Computed values

r2SCAN+U run on monoclinic Cu5O18Te3Zn4 in C2/c finished: atomic volume = 11.2 Å3/atom; vs lab value: Cu5O18Te3Zn4 (C2): volume 11.27 Å³/atom (diffraction)
r2SCAN+rVV10 run on monoclinic Ba2BiInP in P21/m finished: atomic volume = 37.4 Å3/atom
DFT-r2SCAN run on orthorhombic Ag5CaGa2 in Immm finished: atomic volume = 19.5 Å3/atom
DFT-r2SCAN run on CaAl2B28 in P1 finished: atomic volume = 8.0 Å3/atom
DFT-r2SCAN run on cubic CaCu4Mg in F-43m finished: atomic volume = 15.5 Å3/atom
DFT-r2SCAN run on tetragonal Li4Pd3 in I4/mmm finished: atomic volume = 13.4 Å3/atom
DFT-r2SCAN run on ZrRuGe2 in Pbam finished: atomic volume = 16.4 Å3/atom
r2SCAN+rVV10 run on orthorhombic As2CrRb2 in Ibam finished: atomic volume = 32.1 Å3/atom
DFT-r2SCAN run on tetragonal Ga5PtU in P4/mmm finished: atomic volume = 18.4 Å3/atom
DFT-r2SCAN run on tetragonal InMg2Ni in P4/mmm finished: atomic volume = 17.9 Å3/atom
DFT-r2SCAN run on cubic AgMgSn in F-43m finished: atomic volume = 22.6 Å3/atom
DFT-r2SCAN run on RbLiSiH6 in P312 finished: atomic volume = 12.6 Å3/atom